Simulation summary

bismuth tungsten oxide [C2/m], ε_[010] = -3%, uniaxial; DFT (PBEsol); volume: 13.7 Å^3/atom [experimental value: unstrained Bi2WO6 (C2/m): volume = 14.40 Å³/atom (diffraction)]
AlO₆RuSr₂ [Fm3̄m]; DFT (PBEsol) (remark: not the ground state); volume: 11.3 Å^3/atom
HgIr₇ [Fm3̄m], -1.5% equibiaxial strain in (111); vdW-DF-cx; volume: 14.4 Å^3/atom
PtSSb [P2₁3], under 4 GPa; MACE-MPA-0 (machine-learned potential); volume: 19.6 Å^3/atom
TiNi5Cu2 [I4/mmm], +1.6% biaxial strain in the (001) plane; r2SCAN+rVV10; volume: 11.1 Å^3/atom
NiPt₂ [Cmmm]; DFT (PBEsol) (remark: doubtful: two programs disagree under PBEsol); volume: 13.6 Å^3/atom
MgCdS2 [P4/mmm], at 12 GPa; DFT (PBEsol); volume: 16.7 Å^3/atom
Ba4Pt [Pm-3m]; MS-B86bl; volume: 52.8 Å^3/atom
AgF₆Tc [R3̄]; WC; volume: 14.5 Å^3/atom
SrWPO2 [P4/mmm], at 4 GPa; mBEEF; volume: 15.2 Å^3/atom
copper aluminium disulphide [Pmn2₁]; B1WC; volume: 18.2 Å^3/atom [experimental value: CuAlS2 (I-42d): volume = 18.38 Å³/atom (diffraction)]
Al₅As₃InP₃ [P3m1], ε_[112̄0] = -0.75%, uniaxial; GFN1-xTB (tight binding); volume: 22.3 Å^3/atom
BaFeNiP₂ [F222]; MACE-MPA-0 (machine-learned potential); volume: 18.3 Å^3/atom
Co₄Ga₄TaTi₃ [Pmm2]; MACE-MPA-0 (machine-learned potential); volume: 13.9 Å^3/atom
AlMnNb [P6₃/mmc], ferromagnetic; r2SCAN meta-GGA (remark: doubtful); volume: 15.7 Å^3/atom
Al₃Co₂Fe₂Si [P4/mmm], P4/mmm-ordered, unlike-pair fraction 17%; PET-OMat-S (machine-learned potential); volume: 11.5 Å^3/atom